ilmenite CdTiO3 (R-3): calculated and measured properties

Longitudinal speed of sound
- calculated, PET-OMAD-S (machine-learned potential): 6.223 km/s
- calculated, DFT (r2SCAN): 6.49 km/s
- calculated, DFT (PBEsol): 6.36 km/s
- experiment: 6.49 km/s (ilmenite structure, polycrystal)

Volume
- calculated, BLYP: 12.6 Å³/atom
- calculated, PET-OMat-S (machine-learned potential): 12.28 Å³/atom
- calculated, DFT (r2SCAN): 11.82 Å³/atom
- calculated, hybrid DFT (HSE06): 11.78 Å³/atom
- calculated, MACE-MPA-0+D3(BJ) (machine-learned potential): 11.97 Å³/atom
- calculated, MACE-MPA-0 (machine-learned potential): 12.25 Å³/atom
- calculated, r²SCAN+U+rVV10: 11.74 Å³/atom
- calculated, DFT (PBEsol): 11.78 Å³/atom
- calculated, optB88-vdW: 12.14 Å³/atom
- calculated, r²SCAN+U: 11.85 Å³/atom
- calculated, AM05: 11.85 Å³/atom
- calculated, DFT-LDA: 11.36 Å³/atom
- calculated, vdW-DF3-opt2: 11.86 Å³/atom
- calculated, DFT (PBE): 12.19 Å³/atom
- experiment: 11.85 Å³/atom (diffraction)

Density
- calculated, DFT (PBEsol): 5.873 g/cm³
- calculated, r²SCAN+U: 5.84 g/cm³
- calculated, optB86b-vdW: 5.82 g/cm³
- calculated, vdW-DF3-opt2: 5.83 g/cm³
- calculated, r²SCAN+U+rVV10: 5.89 g/cm³
- calculated, DFT (r2SCAN): 5.85 g/cm³
- calculated, DFT (PBE): 5.643 g/cm³
- calculated, HSE06+D3: 6.02 g/cm³
- calculated, r²SCANh: 5.9 g/cm³
- calculated, hybrid DFT (HSE06): 5.87 g/cm³
- calculated, r²SCAN+rVV10: 5.91 g/cm³
- calculated, vdW-DF-cx: 5.88 g/cm³
- experiment: 5.8 g/cm³ (ilmenite)

Lattice constant a
- calculated, DFT (PBE): 5.303 Å
- calculated, DFT (r2SCAN): 5.26 Å
- calculated, hybrid DFT (HSE06): 5.241 Å
- calculated, DFT (PBEsol): 5.242 Å
- experiment: 5.26 Å (E2_2 (ilmenite type))
- experiment: 5.248 Å (ilmenite, low-temperature form)
- experiment: 5.234 Å (ilmenite, powder)

Highest zone-center phonon (calculated without LO-TO splitting)
- calculated, DFT (PBE): 657 cm⁻¹
- calculated, DFT (PBEsol): 674.6 cm⁻¹
- calculated, DFT (r2SCAN): 693 cm⁻¹
- calculated, PET-OMAD-S (machine-learned potential): 667.8 cm⁻¹
- calculated, DFT-LDA: 693 cm⁻¹
- calculated, hybrid DFT (HSE06): 704 cm⁻¹
- calculated, r²SCANh: 708 cm⁻¹
- experiment: 694 cm⁻¹ (powder, Raman spectroscopy)

Formation energy
- calculated, hybrid DFT (HSE06): -2.39 eV/atom
- calculated, HSE06+D3: -2.406 eV/atom
- calculated, optB88-vdW: -2.635 eV/atom
- calculated, r²SCAN+rVV10: -2.599 eV/atom
- calculated, DFT (r2SCAN): -2.547 eV/atom
- calculated, DFT-LDA: -2.579 eV/atom
- calculated, vdW-DF-cx: -2.397 eV/atom
- calculated, DFT (PBEsol): -2.365 eV/atom
- calculated, DFT (PBE): -2.268 eV/atom
- calculated, BLYP: -2.576 eV/atom
- calculated, r²SCAN+U: -2.558 eV/atom
- calculated, r²SCAN+U+rVV10: -2.562 eV/atom
- calculated, SevenNet-0 (machine-learned potential): -2.308 eV/atom
- calculated, MACE-MPA-0 (machine-learned potential): -2.425 eV/atom
- experiment: -1231 kJ/mol, or -2.551 eV/atom (formation enthalpy, 298 K, Barin's thermochemical tables)

Static dielectric constant
- calculated, r²SCANh: 19.9
- calculated, hybrid DFT (HSE06): 21.2
- calculated, DFT-LDA: 20.68
- calculated, DFT (PBE): 23.73
- calculated, DFT (r2SCAN): 20.6
- calculated, DFT (PBEsol): 21.57
- experiment: 20 (powder, along c, infrared reflectance)